r2SCAN+D3(BJ) predicts that Hg substituting for Ag (9-fold site) in RbAg4In6 (P-6m2) (12.5% Hg) has a density of states within about 0.4 eV of the Fermi level of 0.321 states/eV per atom. PBE gives the (10-10) surface plane of Mg₄PBr₅ (No. 189) (thickness t = 20.4 Å) an electron affinity of 3.49 eV. revPBE predicts that a neutral Zn vacancy (site 3 of 4) in MgZn4O5 (Cm) (30-atom cell) has a theoretical widest gap near the Fermi level of 1.481 eV and a theoretical gap between filled and empty levels of 0.000 eV. Experiment gives Mg0.2Zn0.8O (wurtzite, P63mc) a band gap of 3.58 eV (film, 300 K, UV-Vis transmittance and reflectance). SCAN predicts that AlY₃O₆ (No. 146) has a theoretical band gap of 5.20 eV. PBEsol0 predicts that ZrSiO₄ (No. 3) has a theoretical band gap of 7.21 eV. In the lab, ZrSiO4 (body-centred tetragonal, I41/amd) shows a band gap of 6.5 eV (approximate experimental value). r²SCAN gives the (11-20) surface of AlBNSb (P3m1) (5.1 Å film) a theoretical band gap of 0.29 eV. optB86b-vdW gives Sn₄S₅Se₃ (No. 1) a theoretical widest gap near the Fermi level of 0.600 eV and a theoretical gap between filled and empty levels of 0.600 eV. In experiments on SnS1.25Se0.75 (alloy, P-3m1), the optical gap is 1.71 eV (300 K, piezoreflectance). SevenNet-0 (machine-learned potential) gives the (11-20) surface plane of TaHfCN (No. 160) (thickness t = 6.3 Å) a surface energy of 2.16 J/m². LDA gives a thin (100)-oriented layer of MnP (ca. 8 Å thick) a work function of 4.94 eV. PBEsol predicts that a neutral gallium-on-indium antisite defect (GaIn) (site 1 of 2) in AlGa₂In₂As₅ (No. 160) (40-atom host supercell, chemical potentials taken from the elemental phases) has a formation energy of -0.33 eV. PBEsol gives AlZr₃HfScN₂ (No. 156) a density of 6.827 g/cm³, a mean distance to the nearest neighbour of 2.453 Å, a lattice constant a of 3.225 Å, a lattice constant c of 14.91 Å, a mean distance from Hf to its 3 nearest neighbours of 2.221 Å and a mean distance from Zr to its 3 nearest neighbours of 2.255 Å. LDA predicts that the (100) surface of YAlO3 (Pnma) (10.7 Å film) has an ionization potential of 6.58 eV. PET-OMat-S (machine-learned potential) gives Sn₂Nb (No. 70) a formation energy of -0.17 eV per atom. PBEsol gives Y₂K₂SO₃ (No. 6) a longitudinal speed of sound in a polycrystal of 5.414 km/s, a transverse speed of sound in a polycrystal of 3.066 km/s and an elastic Debye temperature of 384.9 K. r2SCAN+rVV10 gives Pb₂RbAsBr₂ (No. 187) an elastic constant C13 of 23.10 GPa, an elastic constant C33 of 61.44 GPa, an elastic constant C44 of 20.82 GPa, a Poisson's ratio (Hill average) of 0.310, a longitudinal speed of sound in a polycrystal of 2.850 km/s and a transverse speed of sound in a polycrystal of 1.494 km/s. PBE+D3(BJ) predicts that a two-dimensional structure of CuSnO₂ (No. 99) (4-layer stack) has a cleavage energy of 0.40 J/m². LDA predicts that Ga₂GeSiO₇ (No. 8) has a theoretical smallest direct gap of 2.430 eV. rev-vdW-DF2 gives a two-dimensional structure of SnZrS₂Se₂ (No. 8) (2-layer stack) a density of states within about 0.2 eV of the Fermi level of 0.164 states/eV per atom. r2SCAN+D3(BJ) predicts that a two-dimensional structure of Sn₂GeSe₆ (No. 162) (1-layer) has a theoretical smallest direct gap of 1.158 eV. PBEsol predicts that WMo₂Ta₂HfC₆ (No. 6) has a density of 12.70 g/cm³, a mean distance to the nearest neighbour of 2.164 Å, a lattice constant a of 5.409 Å, a lattice constant b of 3.120 Å, a lattice constant c of 7.655 Å and a β of the conventional cell of 90.37 °. r2SCAN+rVV10 predicts that a neutral arsenic vacancy (VAs) (4-fold site) in Zn₄RbAs₃ (No. 123) (32-atom host supercell, chemical potentials taken from the elemental phases) (remark: doubtful: it includes the strain energy of another functional's geometry) has a formation energy of 2.36 eV. PBEsol predicts that the (11-20) surface plane of MoWTa (No. 156) (thickness t = 11.3 Å) has a theoretical band gap of 0.00 eV. PBEsol gives the (110) surface plane of zinc-blende BN (thickness t = 7.7 Å) an ionization potential of 6.59 eV. PBEsol predicts that nickel-site copper (CuNi) in NiPtGe (No. 59) (25% Cu substitution) has a density of states within about 0.4 eV of the Fermi level of 0.431 states/eV per atom. r²SCAN gives the (010) surface plane of Sr₃P₄ (No. 43) (thickness t = 8.6 Å) an electron affinity of 1.99 eV. PBEsol gives the (110) surface plane of NaSi₂N₃ (No. 36) (thickness t = 14.3 Å) an electron affinity of 1.29 eV. HSE06@PBE gives N substituting for O (site 1 of 5) in In2GeSiO7 (Cm) (1 in 21) (remark: doubtful: differences from other cells or methods may come from unequal k-meshes, smearings or other settings) a largest spin moment on one atom of 0.304 μB. BLYP predicts that TiGeSi (F222) has a density of states within about 0.2 eV of the Fermi level of 0.363 states/eV per atom. PBEsol gives the (010) surface of CdZn2SSe2 (Cm) (8.1 Å film) an electron affinity of 4.13 eV. PBEsol gives Al₃Sb₂P (No. 36) a formation energy of -0.25 eV per atom. PBEsol predicts that Ni substituting for Li (site 2 of 3) in Li6O2ClBr (P4/mmm) (1 in 18) has a substitution energy of 3.29 eV. PBE+D3(BJ) gives ReMoS₄ (No. 51) a density of states within about 0.4 eV of the Fermi level of 0.412 states/eV per atom.